[PBEsol] FeB-type lanthanum monosilicide(010) surface, 4.0 Å thick film: electron affinity = 2.41 eV
[PBE] CsTlClBr(110) surface (P4mm), 6.9 Å thick film: electron affinity = 1.60 eV
[PBEsol] antifluorite lithium oxide(111) surface, 13.2 Å thick film: electron affinity = 0.91 eV
[RPBE] MoSeTe (P-3m1), isolated sheet, 4 monolayers: electron affinity = 4.33 eV
[LDA] Ge2SeTe (P21/m), sheet, 2 layers (remark: doubtful: the cells may differ in a second way, such as a distortion that only some of them made, so their differences needn't come from the stated change): electron affinity = 4.01 eV
[HSE03] GeTiO3, Al_Ge in a sheet, sublattice concentration 1/6 (remark: doubtful): electron affinity = 4.42 eV
[LDA] antimony selenide (Pnma), isolated sheet, 1 monolayer: electron affinity = 4.57 eV [observed: Sb2Se3 (Pnma): electron affinity 4.15 eV]
[PBEsol] chalcopyrite CaGeN2(110) surface, 3.8 Å thick film: electron affinity = 2.75 eV
[WC] gallium phosphide(110) surface, 3.8 Å thick film: electron affinity = 3.81 eV [observed: electron affinity 3.74 eV ((110) face, photoemission ionisation energy less the band gap)]
[HSE06] KCaCO3F(11-20) surface (P-6m2), 10.3 Å thick film: electron affinity = 1.44 eV
[revPBE] zinc-blende CdTe (F-43m), (110) surface, 11.7 Å film: electron affinity = 3.89 eV [observed: CdTe (F-43m): electron affinity 4.28 eV (p-type)]
[PBE] Pb6S5Se(100) surface (C2/m), 12.8 Å thick film: electron affinity = 3.40 eV
[PBE] β-germanium nitride(0001) surface (P6_3/m), 7.7 Å thick film: electron affinity = 5.09 eV
[LAK] ordered Sr0.5Ca0.5Te(110) surface (P4/mmm), 12.9 Å thick film: electron affinity = 2.48 eV
[PBE] zirconia(100) surface (Pca2_1), 10.5 Å thick film: electron affinity = 3.71 eV [observed: ZrO2 (phase not stated): electron affinity 2.5 eV]
[HSE06@PBE] magnesium metasilicate(001) surface (C2/m), 11.1 Å thick film: electron affinity = 3.12 eV